First-principles data

With GW (G₀W₀@PBE), we obtain for trigonal MgZn2O3 (P3m1) a calculated minimum vertical band gap of 2.738 eV. Experimentally, MgZn2O3 (alloy, P63mc) has a band gap of 3.99 eV (film, optical transmission).

With GW (G₀W₀@LDA), we obtain for ZnTe (zinc telluride) a calculated minimum vertical band gap of 1.740 eV. Experimentally, it has a band gap of 2.25 eV (cubic, 300 K).

Calculations on hexagonal SbF5 (antimony pentafluoride) (P63/mmc) with optB88-vdW yield a V/N of 14.9 Å³/atom.

With revTPSS, we obtain for rhombohedral CuCrO2 (cuprous chromite) (R-3m) (remark: not the ground state) a maximum atom-resolved spin moment of 2.804 Bohr magnetons. In experiments on it, the ordered moment is 2.8 μB (single crystal, for Cr, 5 K, neutron diffraction).

With PBE, we obtain for monoclinic ZrMoS5 (Pm) (remark: doubtful: the cell's symmetry or starting geometry may have kept it from a lower structure) a minimum first-shell coordination distance d_min of Mo of 2.185 Å and a largest Mo–ligand distance in the first coordination shell of 2.557 Å.

With PBEsol, we obtain for V2O5 (I4/mmm) (at 2 GPa) a V/N of 15.0 Å³/atom. Experimentally, V2O5 (Pmmn) at ambient pressure has a volume of 12.91 Å³/atom (diffraction).

With PBE, we obtain for orthorhombic Pb2ZrTiO6 (PZT 50/50) (Pmm2) (biaxially strained by -1.5% in the (100) plane) (remark: doubtful) a conduction-band effective mass of 0.32 m_0.

With BLYP, we obtain for SnSi3 (P3m1) (on the lattice of GeSi3) a calculated bandgap of 0.00 eV.

With PBEsol, we obtain for WNbAl6 (C2/m) an average distance from the W site to its 12 nearest neighbors of 2.777 Å.

Calculations on rhombohedral CdNiO2 (R-3m) with LDA (VWN) yield a net magnetization of 0.49 Bohr magnetons per atom.

With PBE, we obtain for monoclinic GaAl2 (C2/c) (under an applied pressure of 16 GPa) a density of states within about 0.2 eV of the Fermi energy of 0.345 states/eV per atom.

With PW91, we obtain for rhombohedral MgHg4Se3Te2 (R3m) a ΔEf of -0.46 eV/atom.